Computed values

1. cubic strontium disilicide, barium substituting for strontium, 25% Ba: r²SCAN cell length a 6.592 angstrom, average bond length at the dopant site (8 nearest neighbors) 3.351 angstrom, relative change in volume per atom 2.405 %
2. Hf1 S3 Sn1 (space group Pnma): LDA cell length a 8.975 angstrom, b-axis length 3.637 angstrom, c-axis lattice parameter 13.48 angstrom, density 5.939 g/cm³, average distance from each atom to its closest neighbor 2.518 angstrom, shortest interatomic distance d_min 2.486 angstrom; vs experiment: a = 9.139, b = 3.694, c = 13.875 Å (diffraction, on the paper's own axes), density 5.578 g/cm³ (orthorhombic, calculated from X-ray cell)
3. Co1 Ni3 Si8 (space group Cmmm), gold substituting for nickel (site 1 of 2), 1 in 6: PBE cell length a 7.801 angstrom, b-axis length 10.91 angstrom, c-axis lattice parameter 3.888 angstrom, average bond length at the dopant site (8 nearest neighbors) 2.526 angstrom, relative change in volume per atom 4.568 %
4. Pb4S3Se (space group R-3m): PBE cell length a 4.285 angstrom, c-axis lattice parameter 41.99 angstrom, density 7.491 g/cm³, average distance from each atom to its closest neighbor 3.020 angstrom, shortest interatomic distance d_min 3.009 angstrom
5. Hf3ZrC2N2 (space group Pmm2), O substituting for N (next to 6 Hf), 12.5% O: r²SCAN cell length a 3.252 angstrom, b-axis length 4.578 angstrom, c-axis lattice parameter 6.531 angstrom, average bond length at the dopant site (6 nearest neighbors) 2.376 angstrom, relative change in volume per atom 0.153 %
6. Cd3 S1 Se2 (space group Cm), phosphorus substituting for sulfur (site 1 of 2), 1 in 6: r²SCAN cell length a 15.82 angstrom, b-axis length 4.284 angstrom, c-axis lattice parameter 10.18 angstrom, average bond length at the dopant site (4 nearest neighbors) 2.512 angstrom, relative change in volume per atom 0.021 %
7. C4 Nb1 Ti3 (space group R-3m), chlorine substituting for carbon (next to 6 Ti), 1 in 16: PBE cell length a 3.128 angstrom, c-axis lattice parameter 30.51 angstrom, average bond length at the dopant site (6 nearest neighbors) 2.387 angstrom, relative change in volume per atom 3.015 %
8. Ba4FeNiO8 (space group Pc): PBE cell length a 6.121 angstrom, b-axis length 7.709 angstrom, c-axis lattice parameter 11.52 angstrom
9. Ti5VO10 (space group Amm2): PBEsol cell length a 9.834 angstrom, b-axis length 3.783 angstrom, c-axis lattice parameter 9.707 angstrom
10. In2AsSb (space group P3m1): r²SCAN cell length a 4.469 angstrom, c-axis lattice parameter 7.363 angstrom, density 5.558 g/cm³, average distance from each atom to its closest neighbor 2.700 angstrom, shortest interatomic distance d_min 2.654 angstrom
11. Al1 Ga3 In2 N6 (space group P3m1): r²SCAN cell length a 3.283 angstrom, c-axis lattice parameter 16.16 angstrom
12. Al2 Cu1 (space group P-3m1), tin substituting for aluminum, 1 in 18: PBEsol cell length a 2.893 angstrom, c-axis lattice parameter 6.139 angstrom, average bond length at the dopant site (12 nearest neighbors) 2.878 angstrom, relative change in volume per atom 2.560 %